Computed values

- tetragonal FeCo3PtNi3 (P4mm, #99), +1% uniaxial strain along [001]: PET-OMat-S (machine-learned potential) volume 11.6 Å³ per atom
- Ba2ZrSnO6 (Fm-3m): rev-vdW-DF2 hole mass (harmonic mean over directions) 1.173 m_e
- rhombohedral GaAl3N4 (R-3m, #166), -1.5% biaxial strain in the (11-20) plane: MACE-MPA-0 (machine-learned potential) energy relative to the unstrained cell 7.115 meV/atom, mean in-plane stress, positive in tension -9.014 GPa
- orthorhombic SnS2 (Imma, #74): r2SCAN+D3(BJ) (remark: doubtful: it includes the strain energy of another functional's geometry) energy relative to the I4/m structure 74.15 meV/atom
- monoclinic HfTaNb2C4 (C2/m, #12), -1% biaxial strain in the (001) plane: DFT (PBEsol) lattice constant a 10.42 Å, lattice constant b 3.136 Å, lattice constant c 5.520 Å, density 11.10 g/cm³, mean distance to the nearest neighbour 2.214 Å, shortest distance from Nb to its first shell of neighbours 2.205 Å
- gamma-Zn3P2O8, +2% uniaxial strain along [010]: GLLB-SC electron effective mass 0.47 electron masses
- orthorhombic CuBiH4 (Cmmm, #65): DFT (PBE) density of states at the Fermi level 0.207 states/eV per atom
- monoclinic PbSnCl4 (C2/m, #12): DFT (PBEsol) (remark: doubtful) hole mass (harmonic mean over directions) 3.342 m_e
- rhombohedral KNbO3: DFT (PBE) lowest optical phonon at the zone centre (negative if imaginary) 173.8 cm⁻¹, mean electronic relative permittivity 5.125; vs expt.: KNbO3 (Amm2): electronic permittivity 4.69
- monoclinic In7P5As2 (C2, #5), C2 order with 48% unlike pairs: DFT (PBE) calculated smallest direct gap 0.311 eV
- rock-salt BaS (Fm-3m, #225): MACE-MPA-0+D3(BJ) (machine-learned potential) bulk modulus 46 GPa; vs expt.: bulk modulus 55.6 GPa
- rhombohedral RuIrSi4 (R-3m, #166), at 2.5 GPa: LAK density of states within about 0.2 eV of the Fermi level 0.350 states/eV per atom
- tetragonal HfGeO4 (I41/a, #88): PBE0@PBE calculated smallest direct gap 7.110 eV
- hexagonal Gd3Cu11B4 (P6/mmm, #191): PBE+U lattice constant a 5.223 Å, lattice constant c 10.23 Å
- hexagonal WMoS4 (P-6m2, #187), +2% biaxial strain in the (0001) plane, other dimensions held: GFN1-xTB (tight binding) (remark: doubtful: it relaxed to a cell whose proportions differ from the given one's by over 8%) energy relative to the unstrained cell 9.099 meV/atom, mean in-plane stress, positive in tension 4.043 GPa
- rhombohedral AsSbSe2Te (R3m, #160): PBE+D3(BJ) lowest optical phonon at the zone centre (negative if imaginary) 51.81 cm⁻¹
- CaIn2SbP (P63mc): DFT (PBE) shear modulus (Hill average) 23.82 GPa, Young's modulus (Hill average) 59.98 GPa, elastic constant C11 73.86 GPa, elastic constant C12 24.03 GPa, elastic constant C13 26.02 GPa, elastic constant C33 73.82 GPa
- gamma-Mg2GeO4, +2% biaxial strain in the (110) plane: DFT (PBEsol) lowest optical phonon at the zone centre (negative if imaginary) 190.2 cm⁻¹, mean electronic relative permittivity 3.426, long-wavelength refractive index (mean over directions) 1.851; vs expt.: unstrained Mg2GeO4 (Fd-3m): refractive index 1.769 (powder, at 589 nm, grain immersion in white light)
- tetragonal NbNO (I41md, #109), +3% biaxial strain in the (001) plane, other dimensions held: LAK calculated band gap 1.53 eV; vs expt.: NbNO (P21/c): optical gap 2.1 eV (at an unstated temperature, on a film)
- SnBiScTe4, isolated sheet: DFT (PBE) formation energy -0.56 eV per atom
- rhombohedral YSc2Al2P5 (R3m, #160): MACE-MPA-0 (machine-learned potential) elastic constant C44 44.71 GPa, Poisson's ratio (Hill average) 0.277, longitudinal speed of sound in a polycrystal 6.766 km/s, transverse speed of sound in a polycrystal 3.759 km/s, elastic Debye temperature 472.1 K
- rhombohedral Pb2Cd2SnTe5 (R3m, #160), +0.75% biaxial strain in the (0001) plane: DFT (r2SCAN) energy relative to the unstrained cell 0.675 meV/atom, mean in-plane stress, positive in tension 0.523 GPa
- Cd2GaTaBi4 (Pmm2): PBE0 calculated band gap 0.00 eV
- In3P2Sb (I-4m2), at 3 GPa: PBE0 calculated smallest direct gap 1.444 eV